According to PBEsol, Ge6 Si1 Sn1 [Amm2, No. 38] has a formation energy from the elements of 0.0 eV atom⁻¹.

According to HSE06+D3, Al2 Mg2 Se5 [P-3m1, No. 164] has a unit cell dimension a of 3.860 angstrom, a lattice parameter c of 16.12 angstrom, a density of 3.971 g cm⁻³, a mean nearest-neighbour (NN) spacing of 2.451 angstrom, a distance from aluminum to the closest atom in its first coordination shell of 2.282 angstrom and a distance from Al to its farthest first-shell neighbor of 2.464 angstrom. In the lab, Al2 Mg2 Se5 (P-3m1) shows a = 3.88 Å.

At the rVV10 level, CH5NO2 [Pc, No. 7] (at 4 GPa) shows a mean atomic volume of 7 A^3/atom.

At the r2SCAN level, Ba1 Cu1 In1 Se1 Te2 [Cmc21, No. 36] shows a mean atomic volume of 29 A^3/atom.

At the r2SCAN level, Li1 Pd4 Sb3 Sr2 [P-4m2, No. 115] shows a formation energy from the elements of -0.9 eV atom⁻¹.

At the LDA level, Cd1 Pb1 Se3 Sn2 Te1 [Pmmm, No. 47] (remark: doubtful) shows a N(E) within ~0.4 eV of EF of 0.110 states/eV per atom.

According to optB86b-vdW, LaIr2Sn2 [I4/mmm] (remark: doubtful: it includes the strain energy of another functional's geometry) has a formation energy from the elements of -0.5 eV atom⁻¹.

At the HSE06 level, Au1 Bi1 Sn1 [I4mm, No. 107] (on the lattice of AgSnBi) shows a calculated electronic band gap of 0.0 eV.